Computed values

[PET-MAD-S 1.6 (machine-learned potential)] BeCd2Se5Zn2 (space group #44) (remark: without LO-TO splitting): highest Γ-point phonon frequency = 484 1/cm
[DFT-PBEsol] As2In6N3P (space group #157), at 8 GPa (remark: without LO-TO splitting): highest Γ-point phonon frequency = 532 1/cm
[PET-OMat-S (machine-learned potential)] AlCuNi2 (space group #139), -1% biaxial strain in the (001) plane (remark: without LO-TO splitting): highest Γ-point phonon frequency = 326 1/cm
[DFT-PBEsol] GaH6Y (space group #166), +2% biaxial strain in the (0001) plane (remark: without LO-TO splitting): highest Γ-point phonon frequency = 1480 1/cm
[MACE-MPA-0 (machine-learned potential)] BiIn2 (space group #194) (remark: without LO-TO splitting): highest Γ-point phonon frequency = 88 1/cm
[DFT-PBEsol] Ca2IrSi (space group #38) (remark: without LO-TO splitting): highest Γ-point phonon frequency = 418 1/cm
[DFT-PBEsol] Au2KSbSe4 (space group #121) (remark: without LO-TO splitting): highest Γ-point phonon frequency = 178 1/cm
[DFT (LDA)] AsZr3 (space group #223) (remark: without LO-TO splitting): highest Γ-point phonon frequency = 224 1/cm
[DFT-PBEsol] GaHfInY (space group #216) (remark: without LO-TO splitting): highest Γ-point phonon frequency = 172 1/cm
[DFT-PBEsol] NiRu (space group #123) (remark: without LO-TO splitting): highest Γ-point phonon frequency = 242 1/cm
[DFT-r2SCAN] Cr2MnZr (space group #216) (remark: without LO-TO splitting): highest Γ-point phonon frequency = 271 1/cm
[DFT-PBEsol] AgGeTaO5 (space group C2/c) (remark: without LO-TO splitting): highest Γ-point phonon frequency = 919 1/cm
[DFT-r2SCAN] CsKCd2SPo2 (space group Cm), +2.4% biaxial strain in the (001) plane (remark: without LO-TO splitting): highest Γ-point phonon frequency = 297 1/cm
[DFT-r2SCAN] SrCaO2 (space group Pnma) (remark: without LO-TO splitting): highest Γ-point phonon frequency = 573 1/cm
[MACE-MPA-0 (machine-learned potential)] ZnIr2Sn2 (space group P-3m1), on the lattice of MgIr2Sn2 (remark: without LO-TO splitting): highest Γ-point phonon frequency = 179 1/cm
[PET-OMat-S (machine-learned potential)] F2Fe2OPb2S2 (space group #139), at 4 GPa (remark: without LO-TO splitting): highest Γ-point phonon frequency = 558 1/cm
[DFT-r2SCAN] TaMo (space group Cmmm) (remark: without LO-TO splitting): highest Γ-point phonon frequency = 219 1/cm
[Stillinger-Weber (force field)] Cd2Te3Zn (space group #156) (remark: without LO-TO splitting): highest Γ-point phonon frequency = 263 1/cm
[PET-MAD-S 1.6 (machine-learned potential)] HgPb2Se2Te (space group #164) (remark: without LO-TO splitting): highest Γ-point phonon frequency = 138 1/cm
[DFT-r2SCAN] Cd3SeSnTe3 (space group #160) (remark: without LO-TO splitting): highest Γ-point phonon frequency = 167 1/cm
[DFT-r2SCAN] chalcopyrite CdGeAs2 (space group I-42d) (remark: without LO-TO splitting): highest Γ-point phonon frequency = 262 1/cm [experimental value: highest zone-centre phonon 273.7 cm⁻¹ (room-temperature micro-Raman)]
[DFT-r2SCAN] B3As2Sb (space group P3m1) (remark: without LO-TO splitting): highest Γ-point phonon frequency = 697 1/cm
[DFT-PBEsol] Cu4GaHf (space group #216) (remark: without LO-TO splitting): highest Γ-point phonon frequency = 353 1/cm
[PET-OMat-S (machine-learned potential)] rocksalt zinc oxide, -0.5% uniaxial strain along [001] (remark: without LO-TO splitting): highest Γ-point phonon frequency = 228 1/cm [experimental value: ZnO (P63mc): highest zone-centre phonon 552 cm⁻¹ (the silent B1 mode, at 10 K, by inelastic neutron scattering, on a single crystal)]